Formula & Symmetry & System & experimental value & Functional & Remark & Volume per atom [Å³ per atom] \\
\hline
VFe6Ni7 & P4/mmm & at 1.5 GPa & - & PET-OMat-S (machine-learned potential) & - & 11.2 \\
Sc$_{2}$GeCl$_{2}$ & R$\bar{3}$m, No. 166 & - & - & r2SCAN+D3(BJ) & - & 22.3 \\
Hf$_{4}$AuHgC$_{2}$ & P$\bar{6}$m2, No. 187 & - & - & GGA-PBEsol & - & 16.4 \\
Ti$_{3}$TaNb$_{2}$GeSi$_{2}$ & Ima2, No. 46 & - & - & GGA-PBEsol & - & 15.7 \\
ordered Ga$_{0.5}$Al$_{0.5}$P$_{0.25}$As$_{0.75}$ & P3m1, No. 156 & - & - & LC-ωPBE & - & 21.3 \\
Ti$_{2}$NbSb & Ama2, No. 40 & -0.75% biaxial strain in the (001) plane & - & PET-OMat-S (machine-learned potential) & - & 18.0 \\
rocksalt NaF & - & - & volume = 12.49 Å³/atom (341 K, diffraction) & GGA-PBEsol & - & 12.4 \\
ZrTiGe & P-62m & at 5 GPa & - & r²SCAN & - & 18.0 \\
TlSbF$_{6}$ & R$\bar{3}$m, No. 166 & started as R-3m & - & PET-MAD-S 1.6 (machine-learned potential) & - & 16.8 \\
Zr$_{8}$Rh & I4/mmm, No. 139 & - & - & BEEF-vdW & - & 21.8 \\
LaPbBi2 & P4/mmm & - & - & GGA-PBEsol & - & 29.8 \\
MoTaS$_{4}$ & P$\bar{6}$m2, No. 187 & -1% uniaxial strain along [0001] & - & rev-vdW-DF2 & - & 18.4 \\
Ag2AuSn & P3m1 & - & - & r²SCAN & - & 19.6 \\
ordered ZrTa$_{1.5}$Nb$_{0.5}$N & P4mm, No. 99 & -1.6% biaxial strain in the (001) plane & - & r²SCAN & - & 15.1 \\
Ti2Fe2Rh2InAl & P-4m2 & - & - & PET-OMat-S (machine-learned potential) & - & 14.1 \\
FeNi$_{4}$Cu$_{2}$ & C2/m, No. 12 & - & - & HSE12s & doubtful: it relaxed to a cell whose proportions differ from the given one's by over 8% & 12.6 \\
CdSnO$_{3}$ & R$\bar{3}$c, No. 167 & - & - & r²SCAN & - & 12.4 \\
Li$_{2}$ThBi$_{2}$ & P$\bar{3}$m1, No. 164 & - & - & HSE12+SOC & - & 28.0 \\
Cs$_{3}$Bi & P6$_{3}$/mmc, No. 194 & - & - & PET-MAD-S 1.6 (machine-learned potential) & - & 59.1 \\
MnCo$_{2}$Fe$_{8}$ & C2/m, No. 12 & - & - & MACE-MPA-0 (machine-learned potential) & - & 11.7 \\
GaAs5 & Cc & at 8 GPa & - & optB88-vdW & - & 20.2 \\
V$_{2}$Mn$_{3}$Al & P4/mmm, No. 123 & - & - & PET-OMat-S (machine-learned potential) & - & 12.2 \\
Na2CdZnF6 & Fm-3m & - & - & r²SCAN & - & 14.5 \\
RuPt$_{2}$NiAl$_{4}$ & Cmmm, No. 65 & -1% biaxial strain in the (010) plane & - & GGA-PBEsol & - & 13.3 \\